Compound  Space group  System  Theory  Remark  Result  expt.
AlGa6PAs6  R3m  neutral interstitial copper atom, supercell of 42 atoms  PBEsol  doubtful  total spin moment per cell 0.038 Bohr magnetons; max. atomic spin moment ms 0.005 Bohr magnetons  -
PdV7  I4/mmm  -  HSE06  -  electronic density of states near the Fermi level (within about 0.4 eV) 0.682 states/eV per atom  -
Si2CGe  Pmm2  tin-on-silicon substitution (site 6 of 6), on 1 of 24 sublattice sites  r2SCAN  -  unit-cell parameter a 3.494 Å; lattice parameter b 3.474 Å; cell length c 15.10 Å; mean dopant–neighbour distance over the 4 closest atoms 2.481 Å; ΔV_atom/V_atom 1.289 %  -
phi-AgIn2  I4/mcm  Hg substituting for In, 1 in 16  r2SCAN  -  energy of substitution 0.20 eV  -
Hf6In2N  P-3m1  (0001) surface, 15.3 Å film  r²SCAN+SOC  doubtful: it includes the strain energy of another functional's geometry  surface energy per unit area 1.88 J/m2  -
Al3In2RhY3  P31m  iron-on-aluminum substitution, on 1 of 9 sublattice sites  LDA  -  electronic density of states near the Fermi level (within about 0.4 eV) 0.587 states/eV per atom; electron spin polarization in an energy window around EF -11.87 %; total spin moment per cell 3.101 Bohr magnetons; max. atomic spin moment ms 2.614 Bohr magnetons  -
gamma-Ni2SiO4  -  sulfur-on-oxygen substitution, on 1 of 16 sublattice sites  PBEsol  -  total spin moment per cell 15.95 Bohr magnetons; max. atomic spin moment ms 1.583 Bohr magnetons  -
Cr2NbSe2S4  Cm  -  rev-vdW-DF2  -  volume 18.7 A^3/atom  -
MoTi3C4  I4/mmm  -  PBEsol  without LO-TO splitting  ω_max(Γ) 660 cm⁻¹  -
Zn2HfMg(110) surface  Fm-3m  slab thickness = 4.6 Å  r2SCAN  -  electronic density of states near the Fermi level (within about 0.2 eV) 0.825 states/eV per atom  -
Ga2In3As4Sb(11-20) surface  R3m  slab thickness = 6.4 Å  r²SCAN+rVV10  -  surface energy per unit area 0.65 J/m2  -
Rh3Ti4  R-3  neutral interstitial carbon atom, supercell of 28 atoms  r2SCAN  -  displacement d_max of the most displaced host atom 0.479 Å  -
Zn4Cu4Hf  I4/mmm  -  r2SCAN  -  E_f -0.07 eV/atom  -
Hf2Pt2S3Se5  -  sheet  r²SCAN+D3(BJ)-ATM  doubtful  EA 5.00 eV  -
Al2Au3Sr3  P21/m  copper-on-gold substitution (8-fold site), on 1 of 12 sublattice sites  r²SCAN+SOC  -  electronic density of states near the Fermi level (within about 0.4 eV) 0.553 states/eV per atom  -
NaSc7C6  P1  close pair  PBEsol  -  calculated E_gap (HOMO-LUMO) 0.000 eV  -
Cu2BaGeS4  P3121  neutral copper vacancy, supercell of 24 atoms  PBEsol  doubtful  total spin moment per cell 0.225 Bohr magnetons; max. atomic spin moment ms 0.036 Bohr magnetons  -
InPt2Ca2  C2/c  -  LDA  doubtful: it includes the strain energy of another functional's geometry  E_f -0.91 eV/atom  -
AgAuPdSn  P3m1  (11-20) surface, 7.7 Å film  r²SCAN+D3(BJ)+SOC  doubtful: it includes the strain energy of another functional's geometry  surface energy per unit area 1.00 J/m2  -
Ta4W3  Cm  -  r2SCAN  -  unit-cell parameter a 10.26 Å; lattice parameter b 3.228 Å; cell length c 7.264 Å; density ρ 17.79 g/cm3; average nearest-neighbor distance ⟨dNN⟩ 2.765 Å; lattice angle β of the conventional cell 98.14 degrees  -
CsC  P31m  neutral C interstitial, 36-atom cell  r²SCANh  -  calculated widest DOS gap near the Fermi level EF 2.156 eV; calculated E_gap (HOMO-LUMO) 2.156 eV  -
Cd2PbSe3(010) surface  C2/c  slab thickness = 18.5 Å  TM  -  valence band maximum below the vacuum level 4.63 eV  -
BaAu2P4  Fddd  (100) surface, 6.5 Å film  PET-OMAD-S (machine-learned potential)  -  surface energy per unit area 0.92 J/m2  -
Cd4O2TeSe  I-4  -  MACE-MPA-0 (machine-learned potential)  -  transverse elastic wave velocity in the polycrystal 1.567 km s⁻¹; elastic-constant Debye temperature TD 184.1 K  -
ZrS  P4/nmm  -  HSE06  doubtful: it includes the strain energy of another functional's geometry  E_f -1.62 eV/atom  -
HfTi2V2N5  I4/mmm  (001) surface, 10.6 Å film  r2SCAN  -  surface energy per unit area 1.29 J/m2  -
Ni2Ti(10-10) surface  P63/mmc  slab thickness = 4.1 Å  HSE06  doubtful: it includes the strain energy of another functional's geometry  surface energy per unit area 2.18 J/m2  -
Ru4Os5As6  R3  -  r2SCAN  -  electronic density of states near the Fermi level (within about 0.4 eV) 0.678 states/eV per atom; Ru3As2–Os3As2 mixing energy (P-3m1 endmembers as reference) 1.653 meV per atom  -
chalcopyrite AgAlS2  I-42d  -  PBEsol  -  calculated widest DOS gap near the Fermi level EF 1.833 eV; calculated E_gap (HOMO-LUMO) 1.833 eV  band gap = 3.19 eV (single crystal, 300 K, thermoreflectance)
InCaO2Cl  C2/m  neutral indium vacancy, 30 atoms per supercell, pure elements as reference  SevenNet-l3i5 (machine-learned potential)  -  defect formation enthalpy ΔHf 7.84 eV  -
NbWS4  P1  neutral W vacancy, 36-atom cell  SG4  -  electronic density of states near the Fermi level (within about 0.4 eV) 0.524 states/eV per atom  -
YbK2CsP2O8  P-3m1  nitrogen-on-oxygen substitution (site 1 of 2), on 1 of 16 sublattice sites  mBJ  4f moments left out  total spin moment per cell 1 Bohr magnetons; max. atomic spin moment ms 0.685 Bohr magnetons  -